DFT results

crystal	space group	theory	remark	formation enthalpy [eV atom⁻¹]	observed
SiO<sub>2</sub>	Ibam	HSE06	doubtful: it includes the strain energy of another functional's geometry	-2.92	SiO2 (low quartz (α), P3121): formation enthalpy -910.7 kJ/mol (298 K)
HfSi	Fm-3m	PBEsol	-	-0.60	HfSi (Pnma): formation enthalpy -142.26 kJ/mol, or -0.73719 eV/atom
Cd4HgSeTe4	I-4	rev-vdW-DF2	doubtful: it includes the strain energy of another functional's geometry	-0.35	-
AlSiO3	P-31m	r2SCAN	-	-2.94	-
cubic YOH	F-43m	HSE06	-	-2.42	-
ZrCu<sub>2</sub>Si<sub>2</sub>	I4/mmm	LAK	doubtful: it includes the strain energy of another functional's geometry	-0.43	-
BaPb<sub>2</sub>S<sub>3</sub>	Immm	rVV10	doubtful: it includes the strain energy of another functional's geometry	-1.24	-
In<sub>3</sub>AsSb<sub>2</sub>	Pmm2	PET-OMat-S+D3(BJ) (machine-learned potential)	-	-0.07	-
Pd<sub>6</sub>Ag<sub>2</sub>B	Fm-3m	optB86b-vdW	-	-0.17	-
AlLa<sub>2</sub>Y	P4/mmm	OFR2	-	-0.08	-
HfZrTaNb<sub>5</sub>S<sub>12</sub>	P1	PBEsol	-	-1.19	-
Ni2In3	P-3m1	BEEF-vdW	-	-0.14	formation enthalpy -104 kJ/mol, or -0.215 eV per atom (at 298 K)
FeRhCu<sub>4</sub>	Amm2	MACE-MPA-0 (machine-learned potential)	-	0.06	-
BaSrCa2As2O	I4mm	MS2	-	-1.83	-
antiperovskite Mn3PtN	Pm-3m	r2SCAN	not the ground state	-0.61	-
SrNaN	I4mm	PET-OMAD-S+D3(BJ) (machine-learned potential)	-	0.06	-
Na<sub>2</sub>CuSbS<sub>4</sub>	I-42m	PET-OMat-S (machine-learned potential)	-	-0.53	-
Ba<sub>2</sub>Zn<sub>2</sub>SnAs	P-6m2	AM05	-	-0.58	-
BaAu<sub>3</sub>Si	I4mm	r2SCAN	-	-0.59	-
Cs<sub>2</sub>SrMg<sub>2</sub>S<sub>4</sub>	C2/m	WC	-	-1.70	-
Hf<sub>3</sub>CP<sub>2</sub>	Immm	OFR2	-	-1.17	-
Ca<sub>4</sub>Zn<sub>4</sub>S<sub>5</sub>Se<sub>3</sub>	P3m1	PET-MAD-S 1.6 (machine-learned potential)	-	-1.42	-
Ti<sub>2</sub>VGe<sub>2</sub>Si<sub>4</sub>	C222	HSE06	-	-0.47	-
Sc<sub>2</sub>SiAl	Pmma	AM05	doubtful: it includes the strain energy of another functional's geometry	-0.53	-